At the DFT (PBEsol) level, rhombohedral BiSb (bismuth antimonide) in No. 160 (remark: without LO-TO splitting) shows a highest Γ-point phonon frequency of 121 1/cm.
According to PBE+D3(BJ), γ-triphosphorus pentanitride in No. 44 ((001) biaxial strain, ε = -2.4%) has a hole conductivity effective mass (directional harmonic mean) of 0.954 m_e.
According to DFT (PBEsol), TiSnO4 in Pnc2 (-2.4% uniaxial strain along [010], other dimensions held) has a m_e* of 1.05 m_e.
At the DFT (PBEsol) level, monoclinic InGaO3 in No. 8 (uniaxially strained by +3% along [010], zero transverse strain) shows a hole conductivity effective mass (directional harmonic mean) of 2.323 m_e, an elastic strain energy of 7.771 meV/atom and a stress along the uniaxial loading direction (positive for tension) of 7.098 GPa.
At the DFT (PBEsol) level, TaNbN in P3m1 (+0.5% uniaxial strain along [0001]) shows a DOS within ~0.2 eV of E_F of 0.380 states/eV per atom, an average v_F of 6.441 10⁵ m/s, an elastic strain energy of 0.245 meV/atom and a stress along the uniaxial loading direction (positive for tension) of 1.590 GPa.
According to r2SCAN+rVV10, tetragonal HfZr3N4 in No. 123 ((001) biaxial strain, ε = +2.4%) (remark: doubtful: it includes the strain energy of another functional's geometry) has an elastic strain energy of 31.96 meV/atom.
According to DFT (PBE), ThCr2Si2-type BaRu2As2 in I4/mmm has a c-axis resistivity–mean free path product of 35.24 10⁻¹⁶ Ω m².
According to DFT (PBEsol), CoNi3Ge2Si2 in Pm (+3% uniaxial strain along [010], other dimensions held) has a DOS within ~0.2 eV of E_F of 0.317 states/eV per atom, an elastic strain energy of 6.371 meV/atom and a stress along the uniaxial loading direction (positive for tension) of 5.487 GPa.
At the DFT (PBE) level, HfO2 in Pca21 shows a V/N of 11 Å^3/atom. In the lab, HfO2 (P21/c) shows a volume of 11.53 Å³/atom (diffraction).
At the r2SCAN meta-GGA level, orthorhombic TaTiN2 in No. 44 shows a DOS within ~0.2 eV of E_F of 0.622 states/eV per atom.
At the rSCAN level, Mo3ReS8 in Pm shows a DOS within ~0.4 eV of E_F of 0.229 states/eV per atom.
According to DFT (PBE), Hg4SSeTe2 in Pm (at 1.5 GPa) has a V/N of 31 Å^3/atom.
According to DFT (PBEsol), a nanosheet of Ta2NiTe5 has a calculated band gap of 0.0 eV.
According to PW91, orthorhombic GeSi2O6 in No. 21 has a calculated band gap of 4.7 eV.
At the PBE+D3(BJ) level, monoclinic Sn2S3Se in No. 11 shows a calculated band gap of 0.8 eV.
According to CHGNet 0.3.0 (machine-learned potential), cinnabar-type cadmium telluride in No. 152 ((10-10) biaxial strain, ε = +1.5%) has a V/N of 33 Å^3/atom. When unstrained CdTe (F-43m) is measured, the volume is 34.01 Å³/atom (diffraction).